DFT results

Crystal  Symmetry  Case  Method  Remark  Mean atomic volume [Å³ per atom]  experimental value
A7 P  R-3m  -  rev-vdW-DF2  -  16.1  P (Cmce): volume = 19.03 Å³/atom (293 K, diffraction)
FeAgBr2I2  C2  -  hybrid DFT (HSE06)  -  40.4  -
rock-salt calcia  -  uniaxial strain ε = +2.4% along [110]  hybrid DFT (HSE06)  -  14.0  unstrained CaO (Fm-3m): volume = 13.92 Å³/atom (300 K, diffraction)
ZnCd4Se3STe  C2  ordered, space group C2, 40% unlike pairs  SevenNet-l3i5 (machine-learned potential)  -  28.9  -
Pd2USi2  I4/mmm  (001) in-plane biaxial strain of +3.6%  DFT-LDA  -  16.6  unstrained Pd2USi2 (I4/mmm): volume = 17.67 Å³/atom (diffraction)
alpha-iron  -  -  MACE-MPA-0 (machine-learned potential)  -  11.9  volume = 11.78 Å³/atom (298 K, diffraction)
GeSi2O6  C222  -  MACE-MPA-0 (machine-learned potential)  -  14.8  -
Ga4Mn  Im-3m  -  DFT (PBEsol)  not the ground state  16.8  -
GeSn8C  R3m  -  PET-OMat-S (machine-learned potential)  -  31.3  -
CI3F  Pnma  at 6 GPa  PET-MAD-S 1.6+D3(BJ) (machine-learned potential)  -  24.3  -
BiInHg2Sr  C2/m  (010) in-plane biaxial strain of +1%  MACE-MPA-0 (machine-learned potential)  -  30.8  -
IrLa2O5  I4/m  at 2.5 GPa  DFT (r2SCAN)  -  14.5  -